formula	space group	case	experiment	functional	volume [Å³/atom]
Heusler LiAg2In	Fm-3m	-1% uniaxial strain along [111]	unstrained LiAg2In (Fm-3m): volume = 17.72 Å³/atom (diffraction)	DFT (r2SCAN)	17.6
Zn5Sb	R32	-	-	revPBE	20.1
NiCoFe	P3m1	uniaxially strained by +3% along [0001]	-	MEAM (force field)	11.5
rock-salt AlAs	Fm-3m	-	AlAs (F-43m): volume = 22.67 Å³/atom (diffraction)	DFT (PBEsol)	18.1
TiMg2SiO6	R3	uniaxially strained by -2.4% along [11-20]	-	DFT (PBEsol)	9.2
Ga4InP3As2	R3m	under biaxial strain of -1% in the (10-10) plane	-	DFT (PBEsol)	21.8
ordered W0.6Mo0.4	C2/m	-	-	DFT (PBEsol)	15.6
TiSiC2	P63mc	under biaxial strain of -1.5% in the (0001) plane	-	DFT (PBEsol)	11.4
ordered MoSe1.5Te0.5	P-6m2	P3m1-ordered, unlike-pair fraction 15%	-	PET-OMat-S+D3(BJ) (machine-learned potential)	20.8
WMoO6	Pmm2	-	-	PET-OMat-S (machine-learned potential)	14.3
Zr3Sn3P5N3	P-6	-	-	DFT (r2SCAN)	23.9
RuCo	C2/m	-	-	DFT (PBE)	12.2